Simulation summary

Formula, Symmetry, Case, Functional, Remark, Result, lab value
Rh2Cu3, I4/mmm, at 16 GPa, r2SCAN+D3(BJ)-ATM, -, theoretical band-gap energy 0.0 eV, -
MnFeCoSi, F-43m, -, BEEF-vdW, -, B0 226 GPa, -
Ti3VC2N2, P4mm, -, PBEsol, -, "single-crystal elastic constant C33 608.5 GPa; single-crystal elastic constant C44 183.0 GPa; Poisson's ratio (Hill) 0.214; longitudinal wave speed cL in a polycrystal 10.19 km s⁻¹; speed of sound (shear waves, polycrystal) 6.146 km s⁻¹; Debye temperature ΘD from the average sound velocity 961.8 K", -
Li2CaTiO4, I-42m, -, RPA@r2SCAN, -, formation enthalpy -2.9 eV atom⁻¹, -
27R-SiC, R3m, -, MEAM (force field), -, mean atomic volume 10 Å³ per atom, "volume = 10.34 Å³/atom (27-layer polytype, diffraction)"
CsK2InCl6, R3, +2% biaxial strain in the (0001) plane, r²SCAN, without LO-TO splitting, ω_max(Γ) 263 cm⁻¹, -
TaMnCrS6, Cm, -, HSE12, -, largest local magnetic moment (spin contribution) 3.540 μ_B, -
TiPd3Au2, Cmmm, -, HSE12, -, density of electronic states g(E) within roughly 0.2 eV on either side of the Fermi level 0.313 states/eV per atom, -
CuAlGaS3Br, Cm, -, PBEsol, doubtful, static relative permittivity 8, -
BaCa5Si2O2, Imm2, -, HSE06, -, theoretical band-gap energy 0.5 eV, -
body-centered cubic aluminium, -, -, PBEsol, -, density of electronic states g(E) within roughly 0.2 eV on either side of the Fermi level 0.428 states/eV per atom; directionally averaged bare plasma frequency 13.59 eV; directionally averaged resistivity–mean free path product 4.470 10⁻¹⁶ Ω m²; energy relative to fcc 106.3 meV atom⁻¹, "Al (Fm-3m): plasma energy = 12.3 eV (Drude fit to optical data), product of resistivity and mean free path = 7.6 10⁻¹⁶ Ω m² (single crystal, by Fuchs' model, residual resistivity against thickness)"
Ca3Mg2Cu2P4, P-3m1, -, r²SCAN, -, me* 0.55 m₀, -
HgAlTeI, P3m1, -, HSE06, -, formation enthalpy -0.5 eV atom⁻¹, -
ordered Ba0.5Ca0.5As, P-6m2, "+2% uniaxial strain along [1-100], other dimensions held", PET-OMat-S+D3(BJ) (machine-learned potential), without LO-TO splitting, ω_max(Γ) 208 cm⁻¹, -
2H-tungsten(IV) selenide, -, -, PET-OMAD-S+D3(BJ) (machine-learned potential), -, minimum optical phonon frequency ω_min at the Γ point (imaginary modes negative) 29.59 cm⁻¹, -
LiHg2TlS4, I-42m, -, PET-MAD-S 1.6 (machine-learned potential), -, "single-crystal elastic constant C44 23.01 GPa; Poisson's ratio (Hill) 0.351; longitudinal wave speed cL in a polycrystal 3.199 km s⁻¹; speed of sound (shear waves, polycrystal) 1.533 km s⁻¹; Debye temperature ΘD from the average sound velocity 175.5 K", -